First-principles data

compound, symmetry, case, measured, theory, remark, result
rock-salt LiBr, -, -, "C44 = 19.1 GPa (single crystal, 298 K)", PBE, -, elastic stiffness constant C33 42.2 GPa; elastic stiffness constant C44 19.2 GPa; elastic stiffness constant C66 19.2 GPa
Mn5Si3O12, Ia-3d, -, -, PBE0, -, magnetic moment 1.15 μ_B/atom
Ti3AlC2, P6_3/mmc, -, bulk modulus = 156 GPa (MAX phase), OFR2, -, compression modulus 168 GPa
black orthorhombic CsPbI3, -, -, "a = 10.455, b = 4.801, c = 17.773 Å (powder X-ray diffraction, on the paper's own axes)", LDA, -, lattice parameter a 8.943 Å; b 12.207 Å; c lattice constant 7.933 Å
antifluorite Na2O, -, -, "a = 5.55 Å (fluorite, X-ray diffraction)", revPBE+D3, -, lattice parameter a 5.480 Å
zinc-blende BSb, -, -, -, r2SCAN-L, -, average volume per atom 18.2 Å3/atom
K3Nb2AsSe11, Cc, -, volume = 27.76 Å³/atom (diffraction), HSEsol, -, average volume per atom 27.6 Å3/atom
A15 Nb3Au, -, -, volume = 17.66 Å³/atom (diffraction), r2SCAN+D4, -, average volume per atom 17.7 Å3/atom
rock-salt LiF, -, -, "static permittivity = 9.02 (single crystal, 300 K, at 7.1 GHz)", RPBE, -, static k value 13.7
OsAl2, I4/mmm, -, -, HSE06+D3, -, average volume per atom 13.2 Å3/atom
rock-salt NaBr, Fm-3m, -, "formation enthalpy = -359.8 kJ/mol (B1, 298 K)", HSE06, -, formation enthalpy -1.71 eV atom⁻¹
PbO-type FeTe, -, -, -, BEEF-vdW, in its own antiferromagnetic order, magnetic moment 0.00 μ_B/atom
CsErZnSe3, Cmcm, on the r2SCAN+rVV10 structure, "optical gap = 2.56 eV (for the face normal to the 10.9 Å axis, at an unstated temperature, by optical absorption, on a single crystal)", CAM-B3LYP, 4f levels left out, theoretical minimum direct energy gap 5.79 eV
1T-FeI2, -, -, -, r2SCAN, in its own antiferromagnetic order, magnetic moment 0.00 μ_B/atom
CaFe4Sb12, Im-3, -, a = 9.156 Å (powder X-ray diffraction), r2SCANh, -, lattice parameter a 9.228 Å
alpha-MnS, Fm-3m, -, "a = 5.223 Å (α, B1, above Néel temperature)", PBE0, -, lattice parameter a 5.206 Å